Simulation summary

Boltzmann equation in r2SCAN, with Si's mass set to 72 run on rhombohedral AlSiP (R3m), temperature: 300, mass of: Si, mass: 72.0 finished: share of κ_lat due to interband phonon tunnelling at 300 K (r2SCAN, Boltzmann equation, mass substitution on one element) = 0.14 %, four-phonon contribution to the total scattering rate of heat-carrying phonons at 300 K with one element's mass modified (BTE, r2SCAN) = 6.5 %, κ-weighted median phonon MFP at 300 K with mass substitution on one element (Boltzmann transport, r2SCAN meta-GGA) = 187.3 nm, lattice thermal conductivity along the a axis at 300 K from the Boltzmann transport equation in r2SCAN with the atomic mass of one element changed = 62.91 W m⁻¹ K⁻¹, r2SCAN lattice thermal conductivity κ_lat in the b direction at 300 K from the Boltzmann transport equation with one element's mass altered = 62.91 W m⁻¹ K⁻¹, c-axis lattice thermal conductivity at 300 K from the Boltzmann transport equation in r2SCAN with the atomic mass of one element altered = 34.38 W m⁻¹ K⁻¹
r2SCAN run on tetragonal YAgSb2 (P4/nmm) finished: shear modulus = 33 GPa, Young's modulus E = 85 GPa
optB86b-vdW run on rhombohedral La4ZrN4 (R-3m) finished: heat of formation = -1.4 eV per atom
Boltzmann equation in r2SCAN run on orthorhombic Ba2ZnS3 (Pnma) finished: relative coherence contribution to the lattice thermal conductivity at 300 K (BTE, r2SCAN) = 8.60 %, ratio of largest to smallest principal lattice thermal conductivity at 300 K from the phonon Boltzmann equation at the r²SCAN level = 1.38, κ_lat along the lowest-conductivity axis (T = 300 K, BTE, r²SCAN) = 1.55 W m⁻¹ K⁻¹, ⟨Γ/ω⟩ (phonon BTE, r2SCAN, 300 K) = 2.47 %, average lattice thermal conductivity at 300 K from the Boltzmann transport equation with r2SCAN = 1.85 W m⁻¹ K⁻¹, mean phonon thermal conductivity κph at 300 K and 20 nm grain size calculated with the r2SCAN functional = 0.887 W m⁻¹ K⁻¹
r2SCAN run on orthorhombic HfCu6Al6 (Immm) finished: calculated density = 6.71 g/cc, E_compound − E_competing phases = -37 meV/atom, E_coh = 4.28 eV per atom, D(EF) = 0.30 per eV per atom
r2SCAN+rVV10 run on rhombohedral La2TeBr2 (R-3m) finished: magnetic moment per atom = 0.0 μB/atom
BSE on r2SCAN run on rhombohedral ZrSnO3 (R-3) finished: linear dichroism in O K-edge XAS = 1.48 Mb, Bethe-Salpeter exciton binding energy Eb of the first O 1s absorption peak = 0.5 eV
GW (G0W0 from r2SCAN) run on fluorapatite (Ca5(PO4)3F) finished: theoretical band gap = 8.9 eV
r2SCAN run on hexagonal KZnSb (P6_3/mmc), (11-20) surface finished: surface energy σ = 0.5 J/m2
r2SCAN, from the optical spectrum run on cubic Os3Ge7 (Im-3m) finished: free-carrier plasma frequency ωp = 2.87 eV
optB86b-vdW run on 4H-SnSe2 (P63mc) finished: theoretical band gap = 0.2 eV [observed: SnSe2 (P-3m1): band gap = 1.03 eV (n-type)]
r2SCAN run on tetragonal Nb4Co4Si7 (I4/mmm), (310) surface, spin polarization neglected finished: surface energy σ = 2.5 J/m2
r2SCAN+rVV10 run on monoclinic ZrSnF6 (P2/c) finished: calculated density = 5.01 g/cc, E_compound − E_competing phases = -3 meV/atom, E_coh = 5.32 eV per atom [observed: ZrSnF6 (phase not stated): density = 4.21 g/cm³ (298 K)]
GW (G0W0 from r2SCAN) run on TeO3 (R-3c), start: r²SCAN finished: theoretical band gap = 2.9 eV [observed: band gap = 3.25 eV (VF3-type rhombohedral (phase I, beta-TeO3), powder)]
r2SCAN run on orthorhombic Tb2ZrSe5 (Pnma) finished: κ_lat along the a axis at 300 K from the phonon Boltzmann equation in r2SCAN = 1.49 W m⁻¹ K⁻¹, component of the lattice thermal conductivity tensor along b at 300 K (DFT-r2SCAN, BTE) = 1.94 W m⁻¹ K⁻¹, lattice thermal conductivity κL in the c direction at 300 K from the phonon BTE with the r2SCAN functional = 1.90 W m⁻¹ K⁻¹, Λ50 at 300 K (phonon BTE, r2SCAN) = 26.0 nm, isotopically pure average lattice thermal conductivity at 300 K (r2SCAN, BTE) = 1.80 W m⁻¹ K⁻¹, 4ph scattering rate Γ_4ph normalised by the total rate for heat-carrying modes at 300 K (BTE with r2SCAN force constants) = 3.9 %
HISS run on trigonal Th2AsON (P3m1) finished: band gap calculated with HISS = 1.76 eV, offset of the lowest direct gap above the band gap calculated with HISS = 0.21 eV